## α-GaCuO2, palladium dopant on a copper site (PdCu), doped with 25% palladium
HSE06 results
remark: doubtful
theoretical largest gap near EF: 0.812 eV
experiment: undoped GaCuO2 (R-3m): band gap 2.55 eV (powder, optical absorption)

## NbMnZn2O6 (P1)
r²SCAN results
bulk modulus B0: 169 GPa

## Zn4ScCa (F-43m), lutetium dopant on a scandium site (LuSc), 1-in-4 replacement
r²SCAN+D3(BJ)+SOC results
electronic density of states near the Fermi level (within about 0.4 eV): 0.454 states/eV per atom

## MoZrN (P4/nmm), (100) facet, 6.4 Å thick
r²SCAN+SOC results
electronic density of states near the Fermi level (within about 0.2 eV): 0.816 states/eV per atom

## Ti3Rh2In3 (P-62m)
HSE12s results
electronic density of states near the Fermi level (within about 0.4 eV): 0.361 states/eV per atom

## CuKS (P6_3/mmc), neutral sulfur-on-copper antisite (SCu), 24-atom cell, μi = μi(pure element)
HSE06 results
remark: doubtful: it includes the strain energy of another functional's geometry
ΔEf: 1.85 eV

## Pt3TiSi3Ge (Pm), neutral silicon monovacancy (VSi) (next to 5 Pt, 2 Si and 1 Ti), periodic cell with 32 atoms
r²SCAN results
electronic density of states near the Fermi level (within about 0.4 eV): 0.406 states/eV per atom

## Sc3SnO (P4/mbm), (100) surface, 12.3 Å film
optB86b-vdW results
electronic density of states near the Fermi level (within about 0.2 eV): 1.067 states/eV per atom

## AlTa3C2 (P6_3/mmc), lithium dopant on an aluminum site (LiAl), 1-in-8 replacement
HSE06 results
remark: doubtful
ΔE_sub: 1.57 eV

## Zn8Zr3Sc (P3m1), magnesium dopant on a zirconium site (MgZr) (next to 12 Zn and 4 Zr), 1-in-9 replacement
PBEsol results
electronic density of states near the Fermi level (within about 0.4 eV): 0.843 states/eV per atom

## Zn4HgS4Se (Imm2), (100) facet, 7.8 Å thick
mBEEF results
CBM depth below vacuum: 4.20 eV

## Y5Ir4Ni (P4/mmm), (110) surface, 4.7 Å film
HSE06 results
remark: doubtful: it includes the strain energy of another functional's geometry
surface formation energy: 1.23 J/m²

## In5Al3O12 (Imm2)
PBEsol results
theoretical E_gap: 1.13 eV

## Ba2Au5As3 (P-4m2)
PET-OMat-S (machine-learned potential) results
E_form: -0.48 eV/atom

## ZnCd2MgS4 (R3m), neutral sulfur monovacancy (VS) (next to 3 Mg and 1 Zn), periodic cell with 32 atoms
OFR2 results
theoretical largest gap near EF: 1.434 eV
theoretical E_LUMO − E_HOMO: 1.434 eV

## Sn2PtS5Se (Cm)
r²SCAN+D3(BJ) results
E_form: -0.57 eV/atom

## tolovkite (IrSbS), fluorine dopant on a sulfur site (FS), 1-in-8 replacement
LDA results
remark: doubtful: it includes the strain energy of another functional's geometry
ΔE_sub: 0.63 eV

## AlW2V3 (P4/mmm), neutral tungsten-on-aluminum antisite (W(Al)), 24-atom cell, μi = μi(pure element)
r²SCAN results
ΔEf: 0.70 eV

## InGaAl4SbAs5 (Cm)
r²SCAN+D3(BJ) results
remark: doubtful: it includes the strain energy of another functional's geometry
E_form: -0.45 eV/atom

## Mg4SSe3 (Pmn2_1), arsenic dopant on a sulfur site (AsS), 1-in-8 replacement
LDA results
theoretical largest gap near EF: 1.771 eV
theoretical E_LUMO − E_HOMO: 0.234 eV

## FeTi3 (Cmcm)
r²SCAN+rVV10 results
electronic density of states near the Fermi level (within about 0.4 eV): 1.208 states/eV per atom

## Al5CuRh4 (P4/mmm), (110) facet, 8.4 Å thick
r²SCAN results
surface formation energy: 1.89 J/m²

## Hf2TiS6, neutral S vacancy in a sheet, 36-atom cell
PBEsol results
remark: doubtful: the moment doesn't fit the electron count, so bands are partly filled on this k-mesh
net spin magnetic moment per cell: 0.520 μB
highest spin magnetic moment among all atomic sites: 0.100 μB

## PdCoV2 (P4/mmm), (110) facet, 5.5 Å thick
r²SCAN+rVV10 results
surface formation energy: 2.78 J/m²